{"compound": "IrCo3", "space_group": "Cmmm", "system": "Zn substituting for Co (next to 8 Co and 4 Ir), 4.17% Zn", "method": "GGA-PBEsol", "density of electronic states g(E) within roughly 0.4 eV on either side of the Fermi level [states/eV per atom]": 1.303, "spin polarization near EF [%]": -31.14, "total spin magnetic moment of the cell [Bohr magnetons]": 37.23, "maximum local spin moment [Bohr magnetons]": 1.786}
{"compound": "LiCaGaAs2", "space_group": "P3m1, No. 156", "system": "(11-20)-oriented surface, 8.3 Å film", "method": "GGA-PBEsol", "ionization potential [eV]": 4.15}
{"compound": "W3GeSi5", "space_group": "Fmm2", "system": "(100) surface, 4.6 Å film", "method": "GGA-PBE", "E_vac − EF [eV]": 4.55}
{"compound": "hessite (disilver telluride)", "system": "(010)-oriented surface, 4.5 Å film", "method": "GGA-PBE", "specific surface energy [J/m^2]": 0.21}
{"compound": "SrAl2Si2", "space_group": "P-3m1, No. 164", "method": "PET-OMAD-S (machine-learned potential)", "volume per atom [Å3/atom]": 22.1}
{"compound": "chromium thiobromide", "system": "isolated sheet", "method": "DFT-LDA", "ionization potential [eV]": 5.54}
{"compound": "CrPAs", "space_group": "C2/m, No. 12", "system": "(100)-oriented surface, 7.3 Å film", "method": "GGA-PBEsol", "remark": "doubtful", "E_vac − EF [eV]": 4.67}
{"compound": "Al3NPAs", "space_group": "P3m1, No. 156", "system": "(11-20)-oriented surface, 3.7 Å film", "method": "HSEsol", "E_vac − E_CBM [eV]": 3.64}
{"compound": "cubic CaTiO3", "space_group": "Pm-3m", "method": "rigid-ion Morse (force field)", "volume per atom [Å3/atom]": 11.4, "observed": "CaTiO3 (Pnma): volume 11.17 Å³/atom (298 K, diffraction)"}
{"compound": "PdAs2", "space_group": "Pa-3", "system": "(001) surface, 8.9 Å film", "method": "GGA-PBE", "remark": "doubtful: it includes the strain energy of another functional's geometry", "specific surface energy [J/m^2]": 0.86}
{"compound": "LaNdO3", "space_group": "P3m1", "system": "(11-20) surface, 3.8 Å film", "method": "DFT-LDA", "ionization potential [eV]": 2.57}
{"compound": "tetragonal zirconium oxide", "system": "(100)-oriented surface, 9.0 Å film", "method": "HSE06@PBE", "calculated band gap [eV]": 4.89, "observed": "bulk ZrO2 (tetragonal, P42/nmc): band gap 5.8 eV"}